DFT results

Formula; Symmetry; System; Functional; Remark; Result; lab value
As4Ga5InP2; Pm, no. 6; -; DFT-PBE; doubtful: the gap is so narrow that the bands may be inverted; harmonic mean of the directional hole effective masses 0.052 mₑ; -
LiO4W2; Fd-3m, no. 227; under 6 GPa pressure; DFT-PBEsol; -; density of electronic states g(E) within roughly 0.4 eV on either side of the Fermi level 0.375 states/eV per atom; -
Cd2MgSeTe2; P3m1, no. 156; uniaxial strain ε = -0.8% along [1-100]; DFT-PBEsol; -; V/N 31.5 Å^3/atom; -
ordered Ga0.75Al0.25N; Cm, no. 8; (001)-plane biaxial strain: +3%; DFT-PBE; -; "strain-induced change in total energy 19.07 meV atom⁻¹; mean in-plane stress (negative in compression) 8.675 GPa"; -
AuCoSe4; P21/c, no. 14; ε_biax = +2% in the (001) plane, all other strains zero; DFT (LDA); -; calculated energy gap 0.00 eV; -
O3PbTi; Amm2, no. 38; -; DFT-PBEsol; doubtful: it includes the strain energy of another functional's geometry; E_form -2.35 eV atom⁻¹; O3PbTi (P4mm): formation enthalpy = -1191 kJ/mol (single crystal, 298 K, Knudsen effusion mass spectrometry with DSC heat capacities)
MoOsTa2; Fm-3m, no. 225; -; DFT-PBE; without LO-TO splitting; top zone-centre optical mode 226 cm^-1; -
HfNbO4; P-4m2, no. 115; -; vdW-DF-cx; -; density of electronic states g(E) within roughly 0.2 eV on either side of the Fermi level 0.648 states/eV per atom; -